Calculations on SnGeSi2O8 (space group C2, #5) (under biaxial strain of +3.6% in the (001) plane) with MACE-MPA-0 (machine-learned potential) yield an atomic volume of 18 A^3/atom. With DFT (PBE), we obtain for a sheet of HfO2 a mean nearest-neighbour (NN) spacing of 2.104 Å, a vertical distance between the top and bottom atoms of 1.928 Å, a lattice parameter along the a axis of 3.239 Å and a mean distance between the oxygen site and the 3 closest atoms of 2.104 Å. With PBE+D3(BJ), we obtain for the magnesium calcium chloride MgCaCl4 (space group P2/m, #10) a theoretical density of 2.304 g/cm^3, a mean nearest-neighbour (NN) spacing of 2.550 Å, a lattice parameter along the a axis of 6.174 Å, a lattice constant b of 3.838 Å, a unit-cell edge length c of 6.710 Å and a lattice parameter β (conventional cell) of 110.8 degrees. Calculations on hexagonal close-packed Ca with PET-MAD-S 1.6 (machine-learned potential) yield an atomic volume of 43 A^3/atom. Experiment gives Ca (Fm-3m) a volume of 43.63 Å³/atom (299 K, diffraction). Calculations on a sheet of MnBi2S4 with HSE06 hybrid DFT yield a calculated bandgap of 1.8 eV. Calculations on Pb2HfSnO6 (space group I4/m) (at 8 GPa) with HSE06@PBE yield a calculated bandgap of 3.4 eV. Calculations on the lanthanum zinc molybdenum oxide La2ZnMo3O10 (space group I-4m2, #119) with MACE-MPA-0 (machine-learned potential) yield a bulk modulus B of 103 GPa. With LDA (VWN), we obtain for intermetallic MnRu2Co (space group P3m1, #156) (keeping the MnFe2Co lattice) a near-Fermi-level density of states (DOS, window half-width ≈ 0.2 eV) of 0.930 states/eV per atom and a Fermi velocity averaged over the Fermi surface of 4.002 10⁵ m/s. Calculations on the calcium indium nitride Ca3In2N4 (space group C2/c, #15) with DFT (PBE) yield an atomic volume of 16 A^3/atom. Calculations on Ge4S2SeTe (space group Pm, #6) (under biaxial strain of +1% in the (001) plane) with rev-vdW-DF2 yield a calculated bandgap of 0.8 eV. With PBE+D4, we obtain for Sb2SeTe2 (space group R3m, #160) (under biaxial strain of -1.6% in the (0001) plane) an energy relative to the unstrained structure of 3.846 meV per atom and an average in-plane stress (tensile positive) of -1.313 GPa. With DFT (PBEsol), we obtain for the zirconium titanium molybdenum nitride ZrTi3MoN5 (space group R3m, #160) (under biaxial strain of -0.8% in the (0001) plane) an atomic volume of 10 A^3/atom. With DFT (PBE), we obtain for CuZnO2 (space group P-4m2) a near-Fermi-level density of states (DOS, window half-width ≈ 0.2 eV) of 0.614 states/eV per atom, a Fermi velocity averaged over the Fermi surface of 1.913 10⁵ m/s, a spin polarization P close to the Fermi level of -48.43 %, a G_VRH of 28.69 GPa, a Young's modulus (Voigt–Reuss–Hill average) of 80.06 GPa and an elastic stiffness c11 of 179.7 GPa. Calculations on wurtzite ZnO (space group P6_3mc, #186) (under biaxial strain of +1.5% in the (0001) plane) with DFT (PBEsol) yield a calculated bandgap of 0.7 eV. When unstrained ZnO (P63mc) is measured, the band gap is 3.3 eV (298 K). Calculations on the chromium oxide Cr2O5 (space group Pmmn, #59) with rev-vdW-DF2 (remark: doubtful) yield a lattice parameter along the a axis of 3.551 Å, a lattice constant b of 11.05 Å, a unit-cell edge length c of 4.558 Å, a theoretical density of 3.418 g/cm^3 and a mean nearest-neighbour (NN) spacing of 1.683 Å. With r2SCAN meta-GGA, we obtain for cubic NaTaO3 (space group Pm-3m) an atomic volume of 12 A^3/atom. Experiment gives it a volume of 12.15 Å³/atom (diffraction). With AM05, we obtain for intermetallic CuNi7 (space group Fm-3m, #225) a near-Fermi-level density of states (DOS, window half-width ≈ 0.2 eV) of 1.429 states/eV per atom, a spin polarization P close to the Fermi level of -74.09 % and a max. atomic spin moment ms of 0.592 μ_B. With PET-OMAD-S (machine-learned potential), we obtain for Ga2Al2N3As (space group Cm, #8) (under uniaxial strain of +1.5% in the [001] direction) an atomic volume of 13 A^3/atom. Calculations on the indium gallium aluminum oxide In2GaAlO4 (space group P-3m1, #164) with DFT (PBEsol) yield a lattice parameter along the a axis of 2.948 Å, a unit-cell edge length c of 12.99 Å, a theoretical density of 6.626 g/cm^3 and a mean nearest-neighbour (NN) spacing of 2.041 Å. Calculations on GeAs2S2Te2 (space group Imm2) with r2SCAN meta-GGA (remark: doubtful: it includes the strain energy of another functional's geometry) yield an E_f of 0.1 eV atom⁻¹. Calculations on Sn4SSe3 (space group P4/mmm, #123) with vdW-DF yield an E_f of -0.5 eV atom⁻¹. With GLLB-SC, we obtain for rhombohedral CsGeBr3 (space group R3m) (+2% biaxial strain in the (0001) plane, other dimensions held) a calculated smallest valence-to-conduction band gap at the same k-point of 2.815 eV. Calculations on the barium strontium zirconium oxide BaSrZr2O6 (space group Fm-3m, #225) with DFT (PBEsol) (remark: doubtful) yield a hole effective mass (harmonic mean over directions) of 1.223 m₀. With DFT (PBEsol), we obtain for TiTaAl2 (space group Cmmm) a near-Fermi-level density of states (DOS, window half-width ≈ 0.2 eV) of 0.617 states/eV per atom, a Fermi velocity averaged over the Fermi surface of 4.396 10⁵ m/s, a polarization-averaged intraband plasma energy of 5.224 eV and a direction-averaged ρλ of 9.684 10⁻¹⁶ Ω m².